Mg4ZnO5 in Immm, (010) surface, 8.4 Å film by DFT-PBEsol => surface energy 0.97 J/m2
monoclinic Zn2MgO3 in #8, copper dopant on a magnesium site (site 2 of 2), 1 in every 6 substituted by DFT (LDA) => calculated widest gap near the Fermi level 0.804 eV, calculated gap between filled and empty levels 0.000 eV [experimental value: Zn2MgO3 (alloy, P63mc): band gap = 3.99 eV (film, optical transmission)]
α-PbO2-type SnO2, (100)-oriented surface, 7.2 Å slab by DFT-HSE06 => calculated band gap 2.54 eV [experimental value: SnO2 (Pbcn): band gap = 3.79 eV (film, (100) face, optical transmittance)]
orthorhombic RuSe2 in #58 by DFT-PBEsol (remark: doubtful: it includes the strain energy of another functional's geometry) => formation energy -0.44 eV/atom [experimental value: RuSe2 (Pa-3): formation enthalpy = -0.56 eV per atom (at 298 K, from decomposition pressures)]
rhombohedral Sn3TiS8 in #166, neutral titanium interstitial, supercell size: 24 atoms, reference: pure elements by PET-OMAD-S (machine-learned potential) => formation energy -2.29 eV
orthorhombic HfGeO4 in #65, gallium dopant on a germanium site, 1 in every 4 substituted by DFT (LDA) => calculated widest gap near the Fermi level 2.055 eV, calculated gap between filled and empty levels 0.000 eV
monoclinic SnGe2Si3N8 in #6 by DFT-PBEsol => volume 12.1 Å³/atom
monoclinic Ge3Si2C in #8 by MS2 => density of states within about 0.4 eV of the Fermi level 0.077 states/eV per atom